DFT results

Formula & Space group & Case & Method & Remark & Result & measured \\
\hline
ordered PtGe$_{0.5}$Si$_{0.5}$(010) slab & Pmc2$_{1}$ & 12.1 Å thin film & GGA-PBE & - & N(E) within ~0.2 eV of E$_{F}$ 0.450 states/eV per atom & - \\
V$_{2}$MnFe & P4/mmm & neutral Fe on the vanadium site ($\mathrm{Fe_{V}}$), pure-element reservoirs, 32-atom supercell & MACE-MPA-0 (machine-learned potential) & - & formation energy 0.69 eV & - \\
Fe$_{2}$CoNi$_{3}$(100) slab & C2 & 8.1 Å thin film & GGA-PBE & - & N(E) within ~0.2 eV of E$_{F}$ 1.030 states/eV per atom; spin polarization P close to the Fermi level -72.51 %; largest on-site spin moment 2.831 Bohr magnetons & - \\
ordered Cd$_{0.25}$Zn$_{0.75}$S$_{0.75}$Te$_{0.125}$Se$_{0.125}$ & Pm & - & GGA-PBEsol & - & average distance d$_{avg}$ from Se to the 4 nearest atoms 2.432 Å; average distance d$_{avg}$ from Te to the 4 nearest atoms 2.559 Å & - \\
Sr$_{2}$ZnMoO$_{6}$ & I4/m & neutral Sr vacancy (VSr), 30-atom supercell & GGA-PBEsol & doubtful: the moment doesn't fit the electron count, so bands are partly filled on this k-mesh & calculated largest E$_{g}$ near the Fermi energy 2.243 eV; calculated HOMO-LUMO gap 0.000 eV & undoped Sr2ZnMoO6 (I4/m): band gap = 2.7 eV (powder, diffuse reflectance) \\
Al$_{3}$NAs$_{2}$(100) slab & I-4m2 & 3.8 Å thin film & revTPSS & - & calculated minimum direct band gap 1.132 eV & - \\
W4Mo2Ir3Ag3 & Pm & neutral Ag-on-Ir antisite (next to 2 Ag, 2 Ir, 4 Mo and 4 W), 24-atom cell & r²SCAN & - & average outward relaxation of the first-neighbor shell around the defect 0.028 Å; largest displacement magnitude among host-lattice atoms 0.060 Å & - \\
SrPd$_{2}$AsP & Fmm2 & - & SevenNet-0 (machine-learned potential) & - & volume per atom 19.5 A^3/atom & - \\